Simulation summary

Calculations on Cd2SeTe (space group R3m) with PBEsol yield a unit cell dimension a of 4.451 Å, a lattice parameter c of 21.80 Å, a ρ_calc of 5.748 g/cm3, a ⟨dNN⟩ of 2.681 Å, a minimum distance from Te to its nearest neighbors of 2.774 Å and a distance from Te to its farthest first-shell neighbor of 2.810 Å.
Calculations on Sc4Pt5Ni2Ge2 (space group Pbam) with PBE yield a unit cell dimension a of 6.379 Å, a b-axis lattice constant of 16.41 Å and a lattice parameter c of 4.049 Å.
Calculations on CsFeSe2 (space group Immm) (spin-polarized, FM) with PBE yield a unit cell dimension a of 5.621 Å, a b-axis lattice constant of 7.358 Å, a lattice parameter c of 12.78 Å, a ρ_calc of 4.355 g/cm3 and a ⟨dNN⟩ of 2.663 Å.
Calculations on beta-CrPO4 (ε_biax = -1.5% in the (001) plane) with r²SCAN (remark: not the ground state) yield a unit cell dimension a of 5.092 Å, a b-axis lattice constant of 7.659 Å, a lattice parameter c of 6.225 Å, a ρ_calc of 4.021 g/cm3, a ⟨dNN⟩ of 1.594 Å and a minimum distance from P to its nearest neighbors of 1.501 Å. Measurements on CrPO4 (Cmcm) find a = 5.165, b = 7.75, c = 6.131 Å (on the paper's own axes).